Simulation summary

| Compound | Space group | Case | Method | Remark | Result | experiment |
|---|---|---|---|---|---|---|
| CsCl-type PdCu | - | - | DFT-PBEsol | - | volume 13.0 Å³ per atom | volume 13.34 Å³/atom (diffraction) |
| Ag2SnSbSe4 | P2/m | -2.4% biaxial strain in the (001) plane | r2SCAN+D3(BJ) | - | calculated band gap 0.00 eV | - |
| VNi5 | No. 216 | at the lattice parameters of TaNi5 | hybrid DFT (HSE06) | - | density of states within about 0.2 eV of the Fermi level 0.524 states/eV per atom | - |
| NbWCo6 | No. 164 | - | DFT-PBEsol | - | density of states within about 0.4 eV of the Fermi level 0.922 states/eV per atom | - |
| AuNi2InSn4 | No. 164 | biaxially strained by +1% in the (11-20) plane | hybrid DFT (HSE06) | - | volume 20.8 Å³ per atom | - |
| ErAuAg4 | F-43m | - | PBEsol+SOC | not the ground state | calculated band gap 0.00 eV | - |
| Cu2HgSiO4 | Pmn21 | -1.5% uniaxial strain along [010] | PBEsol+D3(BJ) | - | calculated band gap 0.00 eV | - |
| HfTi2Zn2Al2 | No. 12 | biaxially strained by +0.75% in the (001) plane | DFT (r2SCAN) | - | energy relative to the unstrained cell 1.233 meV/atom; mean in-plane stress, positive in tension 1.621 GPa | - |
| MoPt3 | No. 221 | - | PBEsol+DMFT | - | largest lasting moment of a d shell in the paramagnet 0.768 μB; largest instantaneous moment of a d shell 1.968 μB; mass enhancement of the quasiparticles 1.358 | - |
| Mo2ReSnS8 | No. 38 | - | rVV10 | - | energy of formation -0.52 eV per atom | - |
| TaW2S4Se2 | P3m1 | +2.25% biaxial strain in the (0001) plane | rev-vdW-DF2 | - | volume 20.5 Å³ per atom | - |
| Ru2Ir9Co | No. 123 | pressurized to 1.5 GPa | DFT-PBEsol | - | net moment 0.05 μB per atom | - |